Computed values

## Bi3SbSe6, sheet
DFT (LDA) results
formation energy per atom: -0.29 eV per atom

## Li4CaMgSn2 intermetallic [R-3m]
vdW-DF-cx results
formation energy per atom: -0.45 eV per atom

## tantalum tungsten molybdenum carbide (TaW2Mo2C5) [P3m1], P3m1 order with 17% unlike pairs
DFT (PBE) results
remark: doubtful: it includes the strain energy of another functional's geometry
formation energy per atom: -0.20 eV per atom

## SiC [Imm2]
SevenNet-0 (machine-learned potential) results
formation energy per atom: 0.08 eV per atom
measured: SiC (β, cubic, F-43m): formation enthalpy = -65.3 kJ/mol (298 K)

## rubidium gold sulfide (Rb4Au6S5) [P31m]
PET-OMat-S (machine-learned potential) results
formation energy per atom: -0.68 eV per atom

## SnSi4C5 [I-4]
MACE-MPA-0 (machine-learned potential) results
formation energy per atom: -0.03 eV per atom

## BaMgTi2O6 [Pmm2]
DFT (PBEsol) results
remark: doubtful: it includes the strain energy of another functional's geometry
formation energy per atom: -2.99 eV per atom

## Hf2N2O [Cc]
DFT (PBEsol) results
remark: doubtful: two programs disagree under PBEsol
formation energy per atom: -2.32 eV per atom

## thulium cobalt sulfide (TmCoS3) [Pnma]
DFT (PBE) results
formation energy per atom: -1.48 eV per atom

## MgMnSeTe [Pm]
MACE-MPA-0 (machine-learned potential) results
formation energy per atom: -0.62 eV per atom

## vanadium tin selenide (VSnSe4) [P-3m1]
MACE-MPA-0 (machine-learned potential) results
remark: doubtful: it includes the strain energy of another functional's geometry
formation energy per atom: -0.42 eV per atom

## ilmenite-type LiNbO3
DFT (PBEsol) results
formation energy per atom: -2.61 eV per atom
measured: LiNbO3 (rhombohedral, R3c): formation enthalpy = -1342 kJ/mol (powder, 298 K, oxide melt solution calorimetry with thermochemical cycle)

## SnCdSeTe [P4/mmm]
DFT (PBE) results
formation energy per atom: -0.33 eV per atom

## WMoGeSi3 [Amm2]
vdW-DF results
formation energy per atom: -0.06 eV per atom

## AgCu2Sn intermetallic [Pm]
SevenNet-l3i5 (machine-learned potential) results
formation energy per atom: 0.03 eV per atom

## tantalum molybdenum telluride (TaMo3Te8) [P-6m2]
SCAN results
remark: doubtful: it includes the strain energy of another functional's geometry
formation energy per atom: -0.28 eV per atom

## AlBN2 [P-62m]
SevenNet-0 (machine-learned potential) results
remark: doubtful: it includes the strain energy of another functional's geometry
formation energy per atom: -0.95 eV per atom

## MoSSe [P-6m2]
PBE+D3(BJ) results
formation energy per atom: -0.84 eV per atom

## silver lithium chloride (AgLiCl2) [R-3m]
DFT (PBEsol) results
formation energy per atom: -1.13 eV per atom

## lithium nickel palladium arsenide (Li4NiPdAs4) [C2/m]
PET-OMat-S (machine-learned potential) results
formation energy per atom: -0.48 eV per atom

## tungsten molybdenum oxide (WMoO4) [P-3m1]
DFT (LDA) results
remark: doubtful: it includes the strain energy of another functional's geometry
formation energy per atom: -2.28 eV per atom

## lead vanadium germanide (PbVGe2) [P4/mmm]
DFT (PBEsol) results
formation energy per atom: 0.51 eV per atom

## Th2AsO2I [P4mm]
MACE-MPA-0 (machine-learned potential) results
formation energy per atom: -2.59 eV per atom

## HfSi5N8 [Pm]
SevenNet-l3i5 (machine-learned potential) results
formation energy per atom: -1.09 eV per atom

## Ag3FBr2 [P-3m1]
DFT (PBE) results
formation energy per atom: -0.56 eV per atom

## indium sulfide (InS), two-dimensional crystal
PET-OMat-S (machine-learned potential) results
formation energy per atom: -0.54 eV per atom

## Hf2Ni2GeSi [Pmn21]
DFT (r2SCAN) results
remark: doubtful: it includes the strain energy of another functional's geometry
formation energy per atom: -0.83 eV per atom

## Al4C2Sn [R3m]
DFT (LDA) results
remark: doubtful: it includes the strain energy of another functional's geometry
formation energy per atom: 0.09 eV per atom

## RuCoAl2 intermetallic [P4/mmm]
DFT (LDA) results
formation energy per atom: -0.67 eV per atom

## Pt3IrGeSi3 [Pm]
DFT (PBE) results
formation energy per atom: -0.63 eV per atom

## ZrSi4C3Ge2 [R3m]
rev-vdW-DF2 results
formation energy per atom: 0.04 eV per atom

## MgLaYO4 [I4mm]
SevenNet-0 (machine-learned potential) results
formation energy per atom: -3.14 eV per atom